Simulation summary

- BaPO$_3$ (space group Fm$\bar{3}$m): HSE06 ΔH$_f$ -1.89 eV atom⁻¹
- VRhGe (space group F$\bar{4}$3m): LDA ΔH$_f$ -0.43 eV atom⁻¹
- ordered In$_{0.2}$Ga$_{0.8}$Sb (space group I$\bar{4}$): r²SCAN+rVV10 ΔH$_f$ -0.20 eV atom⁻¹
- Na$_2$TiCrSe$_4$ (space group P2/m): r²SCAN+rVV10 ΔH$_f$ -1.24 eV atom⁻¹
- NbNiGe (space group P6$_3$mc): PET-OMat-S (machine-learned potential) ΔH$_f$ -0.41 eV atom⁻¹
- Ba2HfZrP4 (space group P2/m): PBEsol ΔH$_f$ -1.18 eV atom⁻¹
- CaIn$_2$O$_4$ (space group Fd$\bar{3}$m): LDA (remark: doubtful: it includes the strain energy of another functional's geometry) ΔH$_f$ -2.33 eV atom⁻¹
- CsNa2Sb (space group R-3m): HSE06 ΔH$_f$ -0.47 eV atom⁻¹
- ZnNi$_5$V$_4$O$_{16}$ (space group C2/m): r2SCAN ΔH$_f$ -2.00 eV atom⁻¹
- In6P5N (space group C222): vdW-DF2 (remark: doubtful: it includes the strain energy of another functional's geometry) ΔH$_f$ -0.07 eV atom⁻¹
- Cu2Ga2SeSTe2 (space group C2): vdW-DF3-opt1 ΔH$_f$ -0.35 eV atom⁻¹
- Ru$_7$Cu (space group Fm$\bar{3}$m): PET-OMat-S (machine-learned potential) ΔH$_f$ 0.26 eV atom⁻¹
- InSnIBr$_2$ (space group C2/m): PET-MAD-S 1.6 (machine-learned potential) ΔH$_f$ -0.82 eV atom⁻¹
- C40 TiSi$_2$: r2SCAN ΔH$_f$ -0.51 eV atom⁻¹ [expt.: TiSi2 (Fddd): formation enthalpy = -170.9 kJ/mol (powder, high-temperature calorimetry)]
- ordered Cd$_{0.2}$Hg$_{0.8}$S$_{0.4}$Se$_{0.6}$ (space group Imm2): mBEEF ΔH$_f$ -0.28 eV atom⁻¹
- Y$_3$B$_2$ (space group R$\bar{3}$m): HSE06+D3(BJ) ΔH$_f$ 0.12 eV atom⁻¹